First-principles data

crystal	space group	system	theory	remark	result	measured
CaY	Pm-3m	-1% uniaxial strain along [110]	PET-MAD-S 1.6 (machine-learned potential)	-	energy relative to the unstrained cell 0.318 meV/atom; uniaxial stress, positive in tension -0.251 GPa	-
WMoSe2Te2	P-6m2	-	LDA	doubtful: it includes the strain energy of another functional's geometry	formation energy -0.41 eV per atom	-
tetragonal ordered Hf0.25Ti0.75O2	#139	-	PBE	-	volume 9.8 Å³ per atom	-
orthorhombic VFeCoNi	#47	-	PBE	doubtful	volume 11.3 Å³ per atom	-
monoclinic ordered WS1.25Se0.75	#6	(001) in-plane biaxial strain of +3%, no out-of-plane cell relaxation	SCAN	-	mean electron effective mass 0.39 electron masses	-
monoclinic Ta3Nb3As2P4	#8	(001) in-plane biaxial strain of -3%, no out-of-plane cell relaxation	PBE	-	density of states within about 0.4 eV of the Fermi level 0.212 states/eV per atom; energy relative to the unstrained cell 42.12 meV/atom; mean in-plane stress, positive in tension -14.35 GPa	-
monoclinic Hf3PtSi4	#6	-	PBE	-	density of states within about 0.2 eV of the Fermi level 0.343 states/eV per atom	-
IrTe2	Pnnm	-	PBE	-	bulk modulus 103 GPa	IrTe2 (P-3m1): bulk modulus 126 GPa
tetragonal Pb2TiSnO6	#107	under biaxial strain of +1.5% in the (001) plane	PBE	-	volume 14.9 Å³ per atom	-
orthorhombic ordered Sn0.5Ge0.5	#51	under uniaxial strain of -0.8% in the [100] direction	PET-OMAD-S (machine-learned potential)	-	energy relative to the unstrained cell 0.338 meV/atom; uniaxial stress, positive in tension -0.465 GPa	-
LaTaN2O	Fmmm	+2% uniaxial strain along [010]	HSE06@PBE	-	computed band gap 1.75 eV	unstrained LaTaN2O (phase not stated): optical gap 2.0 eV (powder, diffuse reflectance onset)
orthorhombic HfZrSnSiSe8	#47	-	PBEsol	-	density 5.826 g/cm³; mean distance to the nearest neighbour 2.572 Å; lattice constant a 3.781 Å; lattice constant b 8.866 Å; lattice constant c 8.914 Å; mean distance from the Se site to its first shell of neighbours 2.664 Å	-
tetragonal Sr2ZrTiO6	#99	-	PBE	-	energy relative to the Amm2 structure 7.86 meV/atom	-
orthorhombic BaSrZr2O6	#38	under biaxial strain of -0.5% in the (001) plane	PBEsol	doubtful	hole mass (harmonic mean over directions) 1.252 m_e	-
Sc6Ni7Tl8Ga8	Fm-3m	-	PBE	-	largest spin moment on one atom 0.000 μB	-
W2MoS4Se2	-	sheet	r2SCAN	doubtful	electron affinity 4.11 eV	-
FeS (iron(II) sulfide)	-	sheet, uniaxially strained in-plane by +1.5%, normal to a shortest lattice vector, remaining dimensions unchanged	optB88-vdW	-	work function 4.93 eV	-
zinc-blende silicon carbide	-	under biaxial strain of +1% in the (001) plane	PW91	-	volume 10.7 Å³ per atom	unstrained SiC (F-43m): volume 10.35 Å³/atom (diffraction)
monoclinic BaTiO3 (BTO)	#6	under biaxial strain of +1.5% in the (001) plane	PBEsol	doubtful	computed smallest direct gap 2.044 eV	unstrained BaTiO3 (P4mm): smallest direct gap 3.05 eV (298 K, optical absorption)
orthorhombic GaAl2As3	#44	-	PBEsol	-	volume 22.9 Å³ per atom	-
trigonal Ge2SbAsSe5	#156	-	rev-vdW-DF2	-	formation energy -0.22 eV per atom	-
monoclinic MgCd2SeTe2	#8	uniaxial ε_[010] = +3%, ε⊥ = 0	PBEsol	doubtful	static dielectric constant 10.6	-
LaYAl2O6	I-42m	-	r2SCAN+rVV10	doubtful	hole mass (harmonic mean over directions) 1.132 m_e	-
monoclinic TiVSi4	#13	under uniaxial strain of -2% in the [100] direction	r2SCAN	-	lattice constant a 5.726 Å; lattice constant b 4.673 Å; lattice constant c 5.873 Å; density 4.466 g/cm³; mean distance to the nearest neighbour 2.467 Å; shortest distance from Ti to its first shell of neighbours 2.515 Å	-
Li2CuBr3	P-3m1	-	r2SCAN+D3(BJ)	-	computed band gap 2.69 eV	-
monoclinic V2TaNbO8	#12	under biaxial strain of +3% in the (100) plane	PET-OMat-S (machine-learned potential)	-	volume 11.8 Å³ per atom	-
L21 Ru2FeSi	-	-	LDA	-	net magnetic moment 0.82 μB per atom	-
trigonal W2Mo2Se7Te	#156	under biaxial strain of +3% in the (0001) plane	PBE+D3(BJ)	-	hole mass (harmonic mean over directions) 0.924 m_e; energy relative to the unstrained cell 23.09 meV/atom; mean in-plane stress, positive in tension 5.871 GPa	-
CuBiBr2I2	P2/m	at 3 GPa	r2SCAN+rVV10	doubtful	hole mass (harmonic mean over directions) 0.857 m_e	-
monoclinic Mo4S4SeTe3	#6	under biaxial strain of +1% in the (001) plane	LDA	-	computed band gap 0.58 eV	-
orthorhombic PtNiSi2	#26	under biaxial strain of +1.5% in the (100) plane	SevenNet-l3i5 (machine-learned potential)	-	volume 13.8 Å³ per atom	-
ScSb3Se4Te2	R3m	-	MACE-MPA-0+D3(BJ) (machine-learned potential)	-	lowest optical phonon at the zone centre (negative if imaginary) 20.27 cm⁻¹	-